Calculations on CuSnBi (F-43m) (under 1.5 GPa pressure) with PET-OMAD-S (machine-learned potential) (remark: without LO-TO splitting) yield a highest Γ-point phonon frequency of 114 cm-1.

With PBEsol+D3(BJ), we obtain for Ga₃AlN₄ (Amm2) a calculated minimum vertical band gap of 2.274 eV. Experimentally, Ga3AlN4 (alloy, P63mc) has a band gap of 3.95 eV (film, 106 nm, 300 K, spectroscopic ellipsometry).

Calculations on MgZrTa (Cmme) with PBEsol yield a lowest zone-center optical phonon frequency (negative if imaginary) of 42.06 cm-1.

Calculations on K₂ThCu₂S₄ (C2/m) (under 6 GPa pressure) with HSE06 yield an atomic volume of 20.9 A^3/atom.